Q: What does BLYP give for Ti2PtNiSi2 in Pmn21 (+0.75% biaxial strain in the (010) plane)?
A: The volume is 15.0 Å³ per atom.

Q: What does PET-MAD-S 1.6 (machine-learned potential) give for B1 ZrC (at 15 GPa)?
A: The volume is 12.3 Å³ per atom.
When ZrC (Fm-3m) at ambient pressure is measured, the volume is 12.98 Å³/atom (298 K, diffraction).

Q: What does PBEsol give for orthorhombic TiCoPtCu in Pmmm, no. 47 (on the lattice of TiCoPtAl)?
A: The net moment is 0.00 μB per atom.

Task: estimate the GLLB-SC result for tetragonal GeSi$_{3}$O$_{8}$ in P$\bar{4}$, no. 81 (+3% uniaxial strain along [100], other dimensions held) (remark: doubtful).
Answer: hole mass (harmonic mean over directions) 4.973 m_e

Q: What does PBE give for HfMoRu2N2 in P4mm?
A: The volume is 12.8 Å³ per atom.

Q: What does GLLB-SC give for trigonal CuI in P3m1, no. 156?
A: The hole mass (harmonic mean over directions) is 0.596 m_e.
Experimentally, CuI (F-43m) has a hole mass of 1.4 m_e (from emission band temperature shift, exciton-electron collision emission).

Q: What does LDA give for Si2GeSn in P-4m2 (+0.75% biaxial strain in the (001) plane)?
A: The volume is 24.0 Å³ per atom.

Task: estimate the RPBE result for orthorhombic Al$_{2}$PSb in Ima2, no. 46 (remark: doubtful: it includes the strain energy of another functional's geometry).
Answer: energy relative to the P-4m2 order 6.837 meV/atom

Q: What does LDA give for monoclinic NbZr$_{5}$N$_{6}$ in C2/m, no. 12?
A: The calculated band gap is 0.00 eV.

Q: What does PBEsol give for monoclinic Pt$_{3}$Ni$_{3}$Ge$_{2}$Si in Pm, no. 6 (-3% biaxial strain in the (001) plane)?
A: The density of states within about 0.2 eV of the Fermi level is 0.254 states/eV per atom, the energy relative to the unstrained cell is 17.75 meV/atom and the mean in-plane stress, positive in tension is -7.349 GPa.

Q: What does PBEsol give for orthorhombic PbGe$_{9}$ in Imm2, no. 44 (-4.5% uniaxial strain along [100])?
A: The volume is 24.9 Å³ per atom.

Task: estimate the LDA result for Ni3Si in Pm-3m (remark: doubtful).
Answer: density of states within about 0.2 eV of the Fermi level 0.440 states/eV per atom

Q: What does PBE give for tetragonal SiHfCN in P4/mmm, no. 123?
A: The density of states within about 0.2 eV of the Fermi level is 0.156 states/eV per atom and the mean Fermi velocity is 11.28 10⁵ m/s.

Task: estimate the PBEsol+D3(BJ) result for elpasolite Cs$_{2}$LiLaCl$_{6}$ in Fm$\bar{3}$m, no. 225 (at 4 GPa).
Answer: calculated band gap 4.73 eV

Task: estimate the MS2 result for orthorhombic CsO$_{3}$Cl in Pmn2$_{1}$, no. 31 (+4.5% biaxial strain in the (100) plane).
Answer: mean electron mass 1.73 electron masses

Q: What does PBE+D3(BJ) give for hexagonal ReSeTe in P$\bar{6}$m2, no. 187?
A: The net moment is 0.10 μB per atom.

Task: estimate the PBEsol result for tetragonal LiSrGaP$_{2}$ in I$\bar{4}$m2, no. 119.
Answer: volume 19.2 Å³ per atom

Task: estimate the PBE+D3(BJ) result for monoclinic HfO2 in P21/c.
Answer: volume 11.6 Å³ per atom
Experiment gives it a volume of 11.53 Å³/atom (diffraction).

Task: estimate the PET-MAD-S 1.6 (machine-learned potential) result for tetragonal PbSn$_{4}$Te$_{5}$ in I4/mmm, no. 139.
Answer: volume 33.1 Å³ per atom

Task: estimate the rSCAN result for rock salt ScP.
Answer: density of states within about 0.2 eV of the Fermi level 0.105 states/eV per atom

Q: What does SevenNet-l3i5 (machine-learned potential) give for rhombohedral AlBN$_{2}$ in R3m, no. 160 (+2% biaxial strain in the (0001) plane)?
A: The volume is 8.7 Å³ per atom.

Task: estimate the PBEsol result for trigonal SiGe in P3m1, no. 156 (+1% biaxial strain in the (0001) plane).
Answer: lowest optical phonon at the zone centre (negative if imaginary) 55.71 cm⁻¹

Q: What does HSE06@PBE give for monoclinic InAlPAs in Pm, no. 6?
A: The calculated band gap is 1.69 eV.

Q: What does PET-MAD-S 1.6 (machine-learned potential) give for orthorhombic Li$_{2}$Sr$_{2}$PAs in Pmm2, no. 25?
A: The energy of formation is -1.09 eV per atom.

Task: estimate the PBE result for tetragonal Ti$_{3}$VO$_{8}$ in P$\bar{4}$m2, no. 115 (at 5 GPa).
Answer: lattice constant a 3.766 Å, lattice constant c 9.422 Å, density 4.008 g/cm³, mean distance to the nearest neighbour 1.920 Å, shortest distance from V to its first shell of neighbours 1.909 Å and longest distance from V to its first shell of neighbours 1.934 Å

Q: What does r²SCAN+D3(BJ) give for cubic AlF$_{3}$ (remark: doubtful)?
A: The hole mass (harmonic mean over directions) is 2.266 m_e.

Task: estimate the SevenNet-l3i5 (machine-learned potential) result for trigonal ScCu$_{2}$AlO$_{4}$ in P$\bar{3}$m1, no. 164.
Answer: energy of formation -2.16 eV per atom

Task: estimate the rev-vdW-DF2 result for trigonal Pb$_{8}$C$_{7}$Ge in P3m1, no. 156.
Answer: volume 20.3 Å³ per atom

Q: What does PBEsol give for orthorhombic Ru$_{2}$Si in Pnma, no. 62?
A: The density of states within about 0.4 eV of the Fermi level is 0.773 states/eV per atom.

Task: estimate the SevenNet-l3i5 (machine-learned potential) result for rhombohedral InScZnO$_{4}$ in R3m, no. 160 (+2% biaxial strain in the (0001) plane).
Answer: energy relative to the unstrained cell 8.695 meV/atom and mean in-plane stress, positive in tension 5.118 GPa

Q: What does SevenNet-l3i5 (machine-learned potential) give for Hf7NbC4 in R3m?
A: The lowest optical phonon at the zone centre (negative if imaginary) is 103.8 cm⁻¹.

Q: What does SevenNet-0 (machine-learned potential) give for Sr2HfSnO6 in P4/mmm?
A: The volume is 14.1 Å³ per atom.